First-principles data

NiAs-type CrSe in P63/mmc by LAK (remark: not the ground state) → near-Fermi-level density of states (DOS, window half-width ≈ 0.2 eV) 0.359 states/eV per atom, degree of spin polarisation around EF 95.82 %, max. atomic spin moment ms 3.789 μ_B; vs experiment: ordered moment = 2.9 μB (powder, for Cr, in the basal plane, neutron diffraction)
Ni2BaAs2 in I4/mmm, at 20 gigapascals by PW91 → near-Fermi-level density of states (DOS, window half-width ≈ 0.2 eV) 0.525 states/eV per atom
Zr2SiGe in Pmn21, -2% biaxial strain in the (001) plane by PBEsol → near-Fermi-level density of states (DOS, window half-width ≈ 0.2 eV) 0.262 states/eV per atom, E_strain 14.32 meV per atom, mean in-plane stress (negative in compression) -6.666 GPa
Fe2P-type Pd2Ge, +1.5% (10-10) biaxial strain by PBE → near-Fermi-level density of states (DOS, window half-width ≈ 0.2 eV) 0.244 states/eV per atom